Calculated properties

diindium pentatelluride (In2Te5) (I4/m, no. 87) by PW91 -> direction-averaged hole mass mh (harmonic mean) 0.353 m₀
Ge2SeS (Pmc2_1, no. 26) by HSE06@PBE -> theoretical VBM–CBM gap 1.5 eV [observed: Ge2SeS (alloy, Pnma): band gap 1.28 eV (optical absorption)]
Mo2WReS8 (P-6m2, no. 187) by PBE+D3(BJ) -> theoretical VBM–CBM gap 0.0 eV
ZnSnTe2 (P-6m2, no. 187) by r2SCAN+rVV10 (remark: doubtful) -> electron effective mass 0.45 m₀
NaGa3Al (P6/mmm) by PBE -> heat of formation 0.0 eV atom⁻¹
Mo2W2ZrHf (Imm2, no. 44), +0.75% biaxial strain parallel to (001) by SCAN -> density of states N(E) averaged over approximately EF ± 0.2 eV 0.468 states/eV per atom
wurtzite ZnO (P63mc), -0.5% uniaxial strain along [0001] by HSE06@PBE -> theoretical lowest direct band-gap energy E_dir 2.462 eV [observed: unstrained ZnO (P63mc): band gap 3.34 eV]
SnSi3 (P3m1) by LDA (remark: doubtful: the gap is so narrow that the bands may be crossed or inverted) -> theoretical lowest direct band-gap energy E_dir 0.235 eV
Fe2PI (P-6m2, no. 187) by HSEsol -> theoretical VBM–CBM gap 0.0 eV
TiGa2InSb4 (Pmm2, no. 25) by PET-OMat-S (machine-learned potential) -> bulk modulus B 41 GPa
calcium pyrotantalate (Ca2Ta2O7) (Fd-3m, no. 227) by HSEsol -> theoretical VBM–CBM gap 3.6 eV
Mn5MgS3Se3 (P3m1, no. 156), +3% biaxial strain parallel to (10-10) by MACE-MPA-0 (machine-learned potential) -> cell volume per atom 25 Å3/atom
TiSi3O8 (Cmmm, no. 65), -2.4% biaxial strain parallel to (100) by PET-OMAD-S (machine-learned potential) -> cell volume per atom 8 Å3/atom
Pt2Ti2SiGe (P-4m2, no. 115), -0.8% biaxial strain parallel to (001) by PBE (remark: doubtful) -> electron effective mass 0.51 m₀
WMoSe4 (P-6m2), at 4 GPa by GW (G₀W₀@PBE) -> theoretical VBM–CBM gap 1.0 eV [observed: Mo0.5W0.5Se2 (monolayer, P63/mmc): optical gap 1.65 eV (monolayer, 12 K, photoluminescence)]
Pb4SSe3 (Pmmm, no. 47) by PBE -> heat of formation -0.6 eV atom⁻¹
delafossite AgTaN2 (R-3m), +0.5% biaxial strain in the (11-20) plane by PBEsol -> theoretical VBM–CBM gap 0.7 eV
Al4GaAs5 (Imm2, no. 44), -0.5% [001] uniaxial strain by LDA (remark: without LO-TO splitting) -> highest-frequency Γ mode without LO–TO splitting 367 cm^-1
Al3Cu2Ni (P4/mmm, no. 123) by PBEsol -> heat of formation -0.4 eV atom⁻¹
Mo2HfN3 (C2/m, no. 12), +0.8% biaxial strain parallel to (010) by PET-MAD-S 1.6 (machine-learned potential) -> strain energy per atom 2.342 meV/atom, mean in-plane stress (negative in compression) 4.372 GPa
TaNbSi2 (R-3m) by MACE-MPA-0 (machine-learned potential) -> bulk modulus B 115 GPa
carbon (C) (P4_32_12, no. 96) by PBEsol -> theoretical VBM–CBM gap 4.9 eV [observed: C (diamond, Fd-3m): band gap 5.4 eV (298 K)]
GeSn3O8 (P2/m, no. 10) by optB88-vdW -> direction-averaged hole mass mh (harmonic mean) 2.047 m₀
Ca2AsCl (P3m1, no. 156) by PET-MAD-S 1.6 (machine-learned potential) -> heat of formation -1.9 eV atom⁻¹